## AuPd2 (space group P-3m1)
DFT-PBEsol results
density of states within about 0.4 eV of the Fermi level: 1.046 states/eV per atom

## Se4TaW (space group P-6m2)
rev-vdW-DF2 results
density of states within about 0.4 eV of the Fermi level: 0.369 states/eV per atom

## C2NbTaV (space group R3m)
DFT-PBE results
density of states within about 0.4 eV of the Fermi level: 0.425 states/eV per atom

## TaAs2 (space group I4/mmm)
DFT-PBE results
density of states within about 0.4 eV of the Fermi level: 0.467 states/eV per atom

## L12 Fe3Pt (space group Pm-3m)
DFT (LDA) results
density of states within about 0.4 eV of the Fermi level: 1.468 states/eV per atom
spin polarisation near the Fermi level: -7.00 %
largest spin moment on one atom: 2.403 μB
experimental value: ordered moment = 2.7 μB (Cu3Au type, for Fe, 4.2 K, atomically ordered)

## NiSbZn (space group F-43m)
DFT-PBE results
density of states within about 0.4 eV of the Fermi level: 0.372 states/eV per atom

## Co2Ni2Si3Ge (space group Pm), 1 + 1 superlattice
DFT-PBEsol results
density of states within about 0.4 eV of the Fermi level: 0.383 states/eV per atom

## α-Ti (space group P6_3/mmc)
DFT-PBEsol results
density of states within about 0.4 eV of the Fermi level: 1.207 states/eV per atom
Drude plasma energy (mean over directions): 3.952 eV
Drude plasma energy (in the basal plane): 3.900 eV
Drude plasma energy (along c): 4.055 eV
resistivity times mean free path, ρλ (mean over directions): 11.34 10⁻¹⁶ Ω m²
resistivity times mean free path, ρλ (in the basal plane): 12.45 10⁻¹⁶ Ω m²
experimental value: plasma energy = 2.52 eV (Drude fit by eye to infrared optical constants)

## Co3N2Ni3 (space group P312), superlattice, 2/2 stacking
DFT-PBEsol results
density of states within about 0.4 eV of the Fermi level: 0.986 states/eV per atom
spin polarisation near the Fermi level: -27.27 %
largest spin moment on one atom: 0.767 μB

## ordered PdSn0.5Ge0.5 (space group Pmn2_1)
DFT (r2SCAN) results
density of states within about 0.4 eV of the Fermi level: 0.258 states/eV per atom

## Be2GeNbSiY (space group P3m1), superlattice, 1/1 stacking
DFT (r2SCAN) results
density of states within about 0.4 eV of the Fermi level: 0.225 states/eV per atom

## AgAuCuIn (space group P4/mmm), superlattice, 1/1 stacking
DFT-PBEsol results
density of states within about 0.4 eV of the Fermi level: 0.278 states/eV per atom

## ordered MgCu2Sn0.5Si0.5 (space group P-6m2), superlattice, 1/1 stacking
DFT-PBEsol results
density of states within about 0.4 eV of the Fermi level: 0.242 states/eV per atom

## PdPtSSeTe2 (space group Pm), superlattice, 1/1 stacking
DFT (LDA) results
density of states within about 0.4 eV of the Fermi level: 0.371 states/eV per atom

## Al2CoCu (space group P4/mmm)
DFT-PBE results
density of states within about 0.4 eV of the Fermi level: 0.388 states/eV per atom
spin polarisation near the Fermi level: 0.23 %
largest spin moment on one atom: 0.506 μB

## AlAsCoCu (space group Pmn2_1)
DFT-PBE results
density of states within about 0.4 eV of the Fermi level: 0.454 states/eV per atom